| compound | symmetry | system | method | remark | result | experiment |
|---|---|---|---|---|---|---|
| TlMg2SbN4 | Pmn2_1, orthorhombic | on the lattice of Mg2InSbN4 | r2SCAN | - | theoretical smallest valence-to-conduction band gap at the same k-point 1.135 eV | - |
| In2Rh8TiHf5 | P2/m, monoclinic | +1.2% biaxial strain in the (100) plane | PET-OMAD-S (machine-learned potential) | - | average volume per atom 16.7 Å³/atom | - |
| Co2NbB4 | Immm, orthorhombic | - | HSE06 | - | average DOS within approximately ±0.2 eV of the Fermi level 0.190 states/eV per atom | - |
| NiFeYBaO5 | P4mm, tetragonal | - | PET-OMat-S (machine-learned potential) | without LO-TO splitting | highest-frequency Γ mode without LO–TO splitting 628 cm⁻¹ | - |
| Al3Ga3P4Sb2 | P3m1, trigonal | on the lattice of Ga3Al3P4As2 | HSE06 | - | theoretical smallest valence-to-conduction band gap at the same k-point 0.857 eV; G_H 45.08 GPa; aggregate Young's modulus Y (VRH) 118.1 GPa; stiffness matrix element C11 171.1 GPa; stiffness matrix element C12 70.41 GPa; stiffness matrix element C13 64.05 GPa | - |
| PbK2Cl4 | C2/m, monoclinic | +1.6% biaxial strain in the (001) plane, other dimensions held | LDA | - | theoretical bandgap 3.03 eV | - |
| AgBC4N4 | P-43m, cubic | -1.6% uniaxial strain along [001] | LDA | doubtful | directionally averaged hole effective mass (harmonic mean) 5.573 m0 | - |
| Ir5Ni | Cmmm, orthorhombic | - | PET-OMAD-S (machine-learned potential) | - | average volume per atom 13.6 Å³/atom | - |
| TiCa2O4 | P4_122, tetragonal | +1.5% uniaxial strain along [001] | HSE06 | - | mean lateral strain ε_lat -0.529 % | - |
| CuAu2Pd5 | I4/mmm, tetragonal | +0.75% uniaxial strain along [100] | EAM (force field) | - | E_strain 0.298 meV/atom; uniaxial stress σ (positive in tension) 0.850 GPa | - |
| InAuMg2S4 | I-42m, tetragonal | +2% biaxial strain in the (001) plane | r2SCAN | doubtful | directionally averaged hole effective mass (harmonic mean) 0.577 m0 | - |
| NiIr2Mo3Si3 | P3m1, trigonal | - | PBEsol | - | bulk modulus B_0 204 GPa | - |
| Ti4Sr3BaO12 | Amm2, orthorhombic | on the lattice of BaSr3Zr4O12 | BLYP | - | theoretical smallest valence-to-conduction band gap at the same k-point 1.768 eV | Ba0.25Sr0.75TiO3 (alloy, Pm-3m): band gap 3.4 eV (film, UV-vis spectrophotometry) |
| MoSSe | Cm | - | rev-vdW-DF2 | - | ΔH_f -0.86 eV/atom | - |
| PbGe3O8 | C2/m, monoclinic | - | r2SCAN | - | average volume per atom 10.4 Å³/atom | - |
| Fe6PtPdAg2 | P4mm | - | PBEsol | - | crystal density 10.66 g cm⁻³; mean NN distance 2.588 Å; cell length a 2.712 Å; c 18.06 Å; average of the 12 shortest interatomic distances from the Ag site 2.734 Å | - |
| Kr | Fm-3m, cubic | - | rVV10 | - | conduction-band effective mass 0.43 m0 | Kr (solid, Fm-3m): electron mass 0.5 m_e (from Wannier series of methyl iodide impurity, impurity absorption spectra) |
| CoTa7 | Pm-3, cubic | +1.5% biaxial strain in the (001) plane | PBEsol | - | average DOS within approximately ±0.2 eV of the Fermi level 0.998 states/eV per atom; E_strain 8.231 meV/atom; average in-plane stress (tensile positive) 5.243 GPa | - |
| Sr3PbO4 | Pm-3m | - | MACE-MPA-0 (machine-learned potential) | - | average volume per atom 17.8 Å³/atom | - |
| HgCdSi2P4 | I-4, tetragonal | - | r2SCAN | doubtful: it includes the strain energy of another functional's geometry | ΔH_f -0.20 eV/atom | - |
| HfMgO3 | P4mm, tetragonal | - | rev-vdW-DF2 | - | average volume per atom 13.7 Å³/atom | - |
| W3C | Pnma, orthorhombic | - | r2SCAN | - | average DOS within approximately ±0.4 eV of the Fermi level 0.395 states/eV per atom | - |
| ZrInAl2 | P4/mmm | - | HSE06 | - | lowest zone-centre optic mode frequency (negative when imaginary) 127.0 cm⁻¹ | - |
| LiAuZn2Ge | I4mm | - | HSE06 | - | lowest zone-centre optic mode frequency (negative when imaginary) 74.96 cm⁻¹ | - |